Simulation summary

## V2MoRu3Si3 in Amm2, #38
PET-OMAD-S (machine-learned potential) results
remark: without LO-TO splitting
highest-frequency Γ mode without LO–TO splitting: 477 cm⁻¹

## Rb5PH2 in P4/mmm
PBE+D3(BJ) results
remark: without LO-TO splitting
highest-frequency Γ mode without LO–TO splitting: 645 cm⁻¹

## CdHgS2 in P3m1, #156
DFT (LDA) results
remark: without LO-TO splitting
highest-frequency Γ mode without LO–TO splitting: 303 cm⁻¹

## SnGe7Se8 in Cm, #8
rVV10 results
remark: without LO-TO splitting
highest-frequency Γ mode without LO–TO splitting: 209 cm⁻¹

## EuGe2-type BaSi2
DFT-PBE results
remark: without LO-TO splitting
highest-frequency Γ mode without LO–TO splitting: 390 cm⁻¹
lab value: BaSi2 (orthorhombic, Pnma): highest zone-centre phonon 486 cm⁻¹ (film, Raman microscopy)

## spinel Y2CdS4, under 0.5 GPa pressure
DFT-r2SCAN results
remark: without LO-TO splitting
highest-frequency Γ mode without LO–TO splitting: 339 cm⁻¹

## HfTiV2Si4 in Pmmm, #47
PET-MAD-S 1.6 (machine-learned potential) results
remark: without LO-TO splitting
highest-frequency Γ mode without LO–TO splitting: 376 cm⁻¹

## 2H-Au
PET-MAD-S 1.6 (machine-learned potential) results
remark: without LO-TO splitting
highest-frequency Γ mode without LO–TO splitting: 129 cm⁻¹

## CSi3 in P21/m
DFT-r2SCAN results
remark: without LO-TO splitting
highest-frequency Γ mode without LO–TO splitting: 812 cm⁻¹

## Mg2AsI in R3m, +1.5% biaxial strain in the (0001) plane
PET-OMAD-S (machine-learned potential) results
remark: without LO-TO splitting
highest-frequency Γ mode without LO–TO splitting: 337 cm⁻¹

## ScZnInO4 in R3m, #160
MACE-MPA-0 (machine-learned potential) results
remark: without LO-TO splitting
highest-frequency Γ mode without LO–TO splitting: 561 cm⁻¹

## Mg2ZnO3 in P-3m1, +1% uniaxial strain along [0001]
DFT-PBE results
remark: without LO-TO splitting
highest-frequency Γ mode without LO–TO splitting: 597 cm⁻¹

## 4H-Ge
GFN1-xTB (tight binding) results
remark: without LO-TO splitting
highest-frequency Γ mode without LO–TO splitting: 228 cm⁻¹
lab value: Ge (diamond, Fd-3m): highest zone-centre phonon 300.7 cm⁻¹ (single crystal, 298 K, Raman scattering)

## Mg2SSe in P-4m2, #115
PET-MAD-S 1.6 (machine-learned potential) results
remark: without LO-TO splitting
highest-frequency Γ mode without LO–TO splitting: 330 cm⁻¹

## Al2PAs in R3m, #160, -1.5% uniaxial strain parallel to [0001]
DFT-PBEsol results
remark: without LO-TO splitting
highest-frequency Γ mode without LO–TO splitting: 425 cm⁻¹

## HgZn2SeTe2 in P3m1, #156, under 4 GPa pressure
CHGNet 0.3.0 (machine-learned potential) results
remark: doubtful: it relaxed to a cell whose proportions differ from the given one's by over 8%; without LO-TO splitting
highest-frequency Γ mode without LO–TO splitting: 198 cm⁻¹

## w-BN, +1.5% (0001) biaxial strain
GFN1-xTB (tight binding) results
remark: without LO-TO splitting
highest-frequency Γ mode without LO–TO splitting: 1018 cm⁻¹
lab value: unstrained BN (hexagonal layered (h-BN), P63/mmc): highest zone-centre phonon 1365 cm⁻¹ (powder, Raman spectroscopy)

## ZB InP
SevenNet-l3i5 (machine-learned potential) results
remark: without LO-TO splitting
highest-frequency Γ mode without LO–TO splitting: 331 cm⁻¹
lab value: highest zone-centre phonon 302 cm⁻¹ (zinc blende, confocal micro-Raman)

## Zr4CoCu in I422, #97
MACE-MPA-0 (machine-learned potential) results
remark: without LO-TO splitting
highest-frequency Γ mode without LO–TO splitting: 197 cm⁻¹

## GeTe, sheet
DFT-PBE results
remark: without LO-TO splitting
highest-frequency Γ mode without LO–TO splitting: 190 cm⁻¹

## CuPt-ordered InGaAs2 in R3m, #160
PBE+D3(BJ) results
remark: without LO-TO splitting
highest-frequency Γ mode without LO–TO splitting: 251 cm⁻¹

## TiWNbCo9 in P4mm, #99
MACE-MPA-0 (machine-learned potential) results
remark: without LO-TO splitting
highest-frequency Γ mode without LO–TO splitting: 276 cm⁻¹

## Mg2SnSiO6 in R3, #146, same cell size and shape as Mg2GeSiO6
DFT-PBEsol results
remark: without LO-TO splitting
highest-frequency Γ mode without LO–TO splitting: 756 cm⁻¹

## anti-Ruddlesden-Popper Ca4Sb2O in I4/mmm, -3% biaxial strain in the (001) plane, other dimensions held
DFT-PBEsol results
remark: without LO-TO splitting
highest-frequency Γ mode without LO–TO splitting: 421 cm⁻¹

## Y2Pt2BiSb in R3m
DFT-PBE results
remark: without LO-TO splitting
highest-frequency Γ mode without LO–TO splitting: 184 cm⁻¹

## 1T-TiSe2 in P-3m1
DFT (LDA) results
remark: without LO-TO splitting
highest-frequency Γ mode without LO–TO splitting: 311 cm⁻¹

## rock-salt TiN in Fm-3m, +2% uniaxial strain along [001], other dimensions held
PET-OMat-S (machine-learned potential) results
remark: without LO-TO splitting
highest-frequency Γ mode without LO–TO splitting: 483 cm⁻¹

## rock-salt BaSe in Fm-3m
PET-MAD-S 1.6+D3(BJ) (machine-learned potential) results
remark: without LO-TO splitting
highest-frequency Γ mode without LO–TO splitting: 113 cm⁻¹
lab value: highest zone-centre phonon 100 cm⁻¹ (infrared reflection TO mode)

## dhcp Al in P63/mmc, at 6 GPa
MEAM (force field) results
remark: without LO-TO splitting
highest-frequency Γ mode without LO–TO splitting: 353 cm⁻¹

## Fe5Co2 in Fmmm
EAM (force field) results
remark: without LO-TO splitting
highest-frequency Γ mode without LO–TO splitting: 312 cm⁻¹

## anatase TiO2 in I41/amd, -1% biaxial strain in the (100) plane
DFT-r2SCAN results
remark: without LO-TO splitting
highest-frequency Γ mode without LO–TO splitting: 650 cm⁻¹
lab value: unstrained TiO2 (anatase, I41/amd): highest zone-centre phonon 639 cm⁻¹ (powder, Raman)

## VTaC2 in P4/mmm
DFT-PBEsol results
remark: without LO-TO splitting
highest-frequency Γ mode without LO–TO splitting: 700 cm⁻¹